Computed values

Na3Cr4O8 [R-3m, rhombohedral] / HSE06 hybrid DFT / Eg (HSE06): 1.15 eV
Ti2NbGa [F-43m, cubic] / DFT (PBE) / volume: 16.8 Å³/atom
La3FeO5 [Cm] / r2SCAN+U / ΔHf: -3.19 eV/atom
EuRe2Ru2B4 [P-4, tetragonal] / DFT (PBE) / shear modulus G: 96 GPa / elastic modulus: 252 GPa
ScVF6 [Fm-3m, cubic] / r2SCAN meta-GGA / density ρ: 2.84 g/cc / decomposition energy (negative if stable): 10 meV per atom / cohesive energy (E_coh): 5.51 eV/atom
(NH4)2MnCl6 [I4/m, tetragonal] / r2SCAN+rVV10 / maximum magnetic moment on an individual atom: 2.89 μB / saturation magnetic polarisation Js: 0.00 T / energy of the lowest non-ferromagnetic order relative to the ferromagnetic state: -4 meV per magnetic atom
KSrVS4 [P21, monoclinic] / DFT (PBE) / calculated bandgap energy: 1.44 eV
Li4NiWO6 [C2] / r2SCAN meta-GGA / ΔHf: -2.17 eV/atom
Fe2NiIrPt [P4mm, tetragonal] / r2SCAN meta-GGA (remark: the magnetic order is undecided) / maximum magnetic moment on an individual atom: 3.36 μB / saturation magnetic polarisation Js: 0.11 T / absolute DOS spin polarization at EF: 1 % / energy of the lowest non-ferromagnetic order relative to the ferromagnetic state: -30 meV per magnetic atom
Cd2TeSe [I-42d, tetragonal] / HSE06 hybrid DFT / calculated min. direct gap: 1.41 eV
Rb3SbSe2F4 [C2] / r2SCAN+rVV10 / density ρ: 4.21 g/cc / cohesive energy (E_coh): 3.58 eV/atom
Ac2CoInO6 [Fm-3m, cubic], spin-unpolarized / r2SCAN+U / volume: 12.8 Å³/atom
Sr4Fe4O11 [P4/mmm, tetragonal] / r2SCAN meta-GGA (remark: the magnetic order is undecided) / total magnetic moment per atom: 0.00 μB per atom
Mg2ZrI6 [P3m1, trigonal] / r2SCAN+rVV10 / density ρ: 5.06 g/cc / decomposition energy (negative if stable): 39 meV per atom / cohesive energy (E_coh): 3.16 eV/atom
Cr3AlB4 [Pmmm] / r2SCAN meta-GGA / volume: 8.7 Å³/atom [experiment: volume = 8.83 Å³/atom (diffraction)]
ThRhAl [Pnma] / r2SCAN meta-GGA / total magnetic moment per atom: 0.00 μB per atom
La4IrPt3 [Pmm2, orthorhombic] / r2SCAN meta-GGA / total magnetic moment per atom: 0.00 μB per atom
potassium tetrafluoromanganate(III) [P-1, triclinic] / r2SCAN+U+rVV10 (remark: the magnetic order is undecided) / total magnetic moment per atom: 0.67 μB per atom
HfTaC2 [R-3m] / r2SCAN meta-GGA / density ρ: 13.58 g/cc / decomposition energy (negative if stable): -14 meV per atom / cohesive energy (E_coh): 8.32 eV/atom / electronic DOS g(EF): 0.27 per eV per atom [experiment: Ta0.5Hf0.5C (alloy, rock salt, Fm-3m): density = 13.6 g/cm³ (X-ray diffraction)]
RbLiLa2S4 [R-3m, rhombohedral] / r2SCAN+rVV10 / volume: 26.5 Å³/atom
BiNi9TeS8 [P4/mmm, tetragonal] / r2SCAN meta-GGA / density ρ: 6.50 g/cc / decomposition energy (negative if stable): 42 meV per atom / cohesive energy (E_coh): 4.09 eV/atom / electronic DOS g(EF): 0.48 per eV per atom [experiment: BiNi9TeS8 (tellurohauchecornite, P4/mmm): density = 6.5 g/cm³ (calculated from X-ray cell)]
K2NiSb2 [Cmmm, orthorhombic] / r2SCAN meta-GGA / volume: 30.1 Å³/atom
γ′-TaCo3 / DFT (PBEsol) / density ρ: 12.85 g/cc / electronic DOS g(EF): 0.83 per eV per atom [experiment: density = 12.25 g/cm³ (α, Cu3Au type, X-ray density, metastable phase, X-ray diffraction)]
GdPt9 [Cmmm] / DFT (PBE) / density ρ: 19.20 g/cc / decomposition energy (negative if stable): 77 meV per atom / cohesive energy (E_coh): 5.69 eV/atom / electronic DOS g(EF): 1.47 per eV per atom
HSi2O3Br [P1, triclinic], compare: mixture / BEEF-vdW / BEEF-vdW formation energy: -1.927 eV/atom / standard deviation σ_BEEF of the formation energy E_f: 0.154 eV/atom / spread in the energy relative to the mixture of competing phases: 7 meV per atom / ensemble probability of stability against decomposition into its competing phases: 0.0 %
(SCl3)(BCl4) [R3m] / r2SCAN+rVV10 / calculated bandgap energy: 2.30 eV
HfFe6Ge6 [P6/mmm, hexagonal] / DFT (PBE) / volume: 13.8 Å³/atom [experiment: volume = 13.47 Å³/atom (diffraction)]
rubidium metavanadate [Pbcm, orthorhombic] / r2SCAN+rVV10 / volume: 16.6 Å³/atom [experiment: volume = 17.18 Å³/atom (diffraction)]
GdAu2 [Imma, orthorhombic] / r2SCAN meta-GGA / total magnetic moment per atom: 2.49 μB per atom
Fe7P [Im-3m, cubic], transition: Curie / PBE linear response, Monte Carlo / Curie temperature from linear-response exchange parameters: 636 K
NaMn2SnS6 [C2/m, monoclinic] / r2SCAN meta-GGA (remark: the magnetic order is undecided) / maximum magnetic moment on an individual atom: 3.38 μB / saturation magnetic polarisation Js: 0.00 T / energy of the lowest non-ferromagnetic order relative to the ferromagnetic state: -2.6 meV per magnetic atom
YScPd [Pnma, orthorhombic] / DFT (PBEsol) / volume: 22.1 Å³/atom